Simulation summary

| compound | symmetry | case | functional | remark | atomic volume [Å3/atom] | observed |
|---|---|---|---|---|---|---|
| ScBN2 | R3m, rhombohedral | - | DFT-r2SCAN | - | 10.0 | - |
| Mn2CoPtNi2 intermetallic | P4mm, tetragonal | - | DFT-PBEsol | - | 11.9 | - |
| PtCu3 intermetallic | P4/nmm, tetragonal | biaxial ε_∥ = +2.4%, (001) plane | DFT-r2SCAN | - | 12.5 | - |
| LaMn2Si2N | Cmmm, orthorhombic | uniaxial [100] strain of -0.5% | DFT-PBEsol | - | 13.8 | - |
| MnPt9Au2 intermetallic | P4/mmm, tetragonal | biaxial ε_∥ = -0.75%, (100) plane | DFT-PBEsol | - | 15.1 | - |
| Cs3CrO8 (cesium chromium oxide) | I-42m, tetragonal | - | DFT-PBEsol | - | 17.7 | - |
| WRu3CoSi5 | P4mm | - | DFT-HSE06 | - | 12.2 | - |
| hexagonal Pd2Ge | - | - | PET-MAD-S 1.6 (machine-learned potential) | - | 15.0 | - |
| Mg2PN3 | Cmc21 | +1.2% biaxial strain in the (100) plane | DFT-PBEsol | - | 11.0 | unstrained Mg2PN3 (Cmc21): volume = 10.87 Å³/atom (diffraction) |
| Hf3ZrN2Te2 | P3m1 | - | MACE-MPA-0 (machine-learned potential) | - | 17.4 | - |
| BaGd2Se3 (barium gadolinium selenide) | C2/m, monoclinic | biaxial ε_∥ = +0.8%, (100) plane | MACE-MPA-0 (machine-learned potential) | - | 28.7 | - |
| Nb3Mo3PbGe | R3 | - | DFT-r2SCAN | - | 17.0 | - |
| Cr8Co intermetallic | I4/mmm, tetragonal | uniaxial [100] strain of -2.4% | SevenNet-l3i5 (machine-learned potential) | - | 11.5 | - |
| PbHg3SeTe3 | Pmm2, orthorhombic | - | DFT-PBEsol | - | 35.7 | - |
| TiSn3S6Se2 | C2, monoclinic | pressurized to 1.5 GPa | DFT-PBEsol | - | 22.3 | - |
| Cs2MnF5 (cesium manganese fluoride) | P4/mmm, tetragonal | biaxial ε_∥ = +1.5%, (001) plane | PET-OMat-S (machine-learned potential) | not the ground state | 23.5 | - |
| MgZn2O3 (magnesium zinc oxide) | P3m1, trigonal | uniaxial [11-20] strain of +1.2% | rigid-ion Morse (force field) | - | 11.8 | - |
| silicon(IV) sulfide (SiS2) | C222_1, orthorhombic | - | rev-vdW-DF2 | - | 23.5 | SiS2 (I-42d): volume = 21.34 Å³/atom (diffraction) |
| AlB2-type chromium diboride | - | - | MACE-MPA-0 (machine-learned potential) | - | 7.5 | volume = 7.82 Å³/atom (diffraction) |
| SnGe2SiTe8 | P-4, tetragonal | - | MACE-MPA-0 (machine-learned potential) | - | 36.2 | - |
| FeAlSi | C2/m | - | MACE-MPA-0 (machine-learned potential) | - | 13.7 | - |
| NbCu3Al | Cmcm | +1.5% uniaxial strain along [001] | DFT-PBEsol | - | 13.3 | - |
| W2Co3Ag3 intermetallic | Amm2, orthorhombic | pressurized to 7.5 GPa | DFT-PBEsol | - | 13.5 | - |
| ZrAu2Al intermetallic | P6_3/mmc, hexagonal | biaxial ε_∥ = -0.8%, (0001) plane | DFT-PBEsol | - | 17.9 | - |
| Cr2FeNi3 intermetallic | P4/mmm, tetragonal | - | DFT-PBEsol | - | 10.7 | - |
| CaAgTeI | R-3m, rhombohedral | - | rev-vdW-DF2 | - | 32.2 | - |
| BaLaPd2P2 (barium lanthanum palladium phosphide) | P-3m1, trigonal | - | SG4 | - | 21.8 | - |
| C8H32N4O16P4 | I-4, tetragonal | pressurized to 1 GPa | rVV10 | - | 8.5 | - |
| HfMn4Zn | F-43m | - | DFT-PBEsol | - | 12.5 | - |
| L12 Cu3Al | - | - | DFT (LDA) | - | 11.6 | - |
| zinc selenogallate (ZnGa2Se4) | Fd-3m, cubic | uniaxial [110] strain of -3% | DFT-r2SCAN | - | 21.6 | - |
| BaMg2Hg3O6 (barium magnesium mercury oxide) | C2/m, monoclinic | - | DFT-r2SCAN | - | 16.0 | - |